Computed values

With PET-OMat-S (machine-learned potential), we obtain for trigonal Nb3TaC2Sb2 (space group P3m1, No. 156) a bulk modulus of 171 GPa.

With PET-OMAD-S (machine-learned potential), we obtain for cubic ordered CoSi0.75Ge1.25 (space group P-43m, No. 215) a bulk modulus of 156 GPa.

Calculations on monoclinic NaK2RbI4 (space group P2/m, No. 10) with PBEsol yield a bulk modulus of 13 GPa.

Calculations on tetragonal Ga4SbAsBi2 (space group I-4, No. 82) with PET-OMat-S (machine-learned potential) yield a bulk modulus of 40 GPa.

Calculations on LiLuS2 (space group I41/amd) with PBEsol yield a bulk modulus of 62 GPa.

Calculations on tetragonal ordered MgS0.5Se0.5 (space group I-42d, No. 122) with r²SCAN yield a bulk modulus of 55 GPa.

With MACE-MPA-0 (machine-learned potential), we obtain for orthorhombic ordered Sn1.5Ge0.5C (space group Imm2, No. 44) a bulk modulus of 92 GPa.

Calculations on orthorhombic Be2PN3 (space group Cmc21, No. 36) with r²SCAN yield a bulk modulus of 230 GPa.

Calculations on monoclinic GaAlCu2Se2Te2 (space group C2, No. 5) with PET-OMAD-S (machine-learned potential) yield a bulk modulus of 60 GPa.

Calculations on monoclinic Ta2MgO6 (space group C2/m, No. 12) with SevenNet-l3i5 (machine-learned potential) yield a bulk modulus of 110 GPa. Experiment gives Ta2MgO6 (P42/mnm) a bulk modulus of 205.8 GPa (powder, high-pressure synchrotron X-ray diffraction).

Calculations on cubic Ni7Rh (space group Fm-3m, No. 225) with HSE06 yield a bulk modulus of 166 GPa.

Calculations on monoclinic Ga2Au2SSe3 (space group C2, No. 5) with r²SCAN yield a bulk modulus of 32 GPa.

Calculations on cubic LiMoTiZr (space group F-43m, No. 216) with PET-MAD-S 1.6 (machine-learned potential) yield a bulk modulus of 110 GPa.

With PBEsol, we obtain for monoclinic Cd3BeSeTe3 (space group Cm, No. 8) a bulk modulus of 46 GPa.

Calculations on tetragonal PtCaSiN (space group P4/nmm, No. 129) with PET-OMAD-S (machine-learned potential) yield a bulk modulus of 127 GPa.

With PBEsol, we obtain for tetragonal LaNaGeO4 (space group P4/nmm, No. 129) a bulk modulus of 127 GPa.

Calculations on monoclinic IrRu2CoSc2 (space group C2/m, No. 12) with MACE-MPA-0 (machine-learned potential) yield a bulk modulus of 185 GPa.

With HSE06, we obtain for orthorhombic Sn2CuAu2Co (space group Immm, No. 71) (remark: not the ground state; doubtful) a bulk modulus of 94 GPa.

With PET-MAD-S 1.6+D3(BJ) (machine-learned potential), we obtain for triclinic CdZn3Be2SeS3Te2 (space group P1, No. 1) a bulk modulus of 65 GPa.

Calculations on HfCoNiSi2 (space group I-4m2) with PET-OMat-S (machine-learned potential) yield a bulk modulus of 179 GPa.

With PBEsol, we obtain for MoRh2Zn (space group P4/mmm) a bulk modulus of 238 GPa.

Calculations on In3BN2SbP (space group Cm) with PET-OMAD-S (machine-learned potential) yield a bulk modulus of 87 GPa.

With PBEsol, we obtain for Zn3WN4 (space group I-42m) a bulk modulus of 164 GPa.

With PET-OMat-S (machine-learned potential), we obtain for In4GaP3As2 (space group Imm2) a bulk modulus of 56 GPa.